Ca3CuRhO6 (C2/c): theory against experiment

Volume. Calculations give 12.09 Å³/atom with DFT (r2SCAN). In the lab it is 12.17 Å³/atom (diffraction).